First-principles data

At the Boltzmann equation in r²SCAN level, zirconium tin oxide (ZrSnO4) in P2/c, No. 13 (temperature: 300) shows a directionally averaged lattice thermal conductivity κL at room temperature from the r2SCAN phonon BTE of 12.47 W m⁻¹ K⁻¹, a lowest directional κL at room temperature (r2SCAN, phonon BTE) of 10.37 W m⁻¹ K⁻¹, an anisotropy factor κ_lat(max)/κ_lat(min) at room temperature from the BTE with the r2SCAN meta-GGA of 1.35, an average frequency-normalised phonon broadening at room temperature at the r2SCAN level of 1.3 % and a proportion of κL due to wave-like phonon tunnelling at room temperature (Boltzmann equation, r2SCAN) of 3.06 %.
At the HSE level, zincblende InSb shows a heat of formation of -0.23 eV/atom. Experimentally, it has a formation enthalpy of -30.5 kJ/mol.
At the r²SCAN level, the Er-Fe-Al compound ErFeAl in Amm2, No. 38 shows a D_calc of 7.73 g/cm3, an E_compound − E_competing phases of 19 meV per atom and a density of states at the Fermi level of 0.57 per eV per atom.
According to r²SCANh, magnesium titanium oxide (Mg2Ti3O8) in P63mc, No. 186 has a heat of formation of -3.25 eV/atom.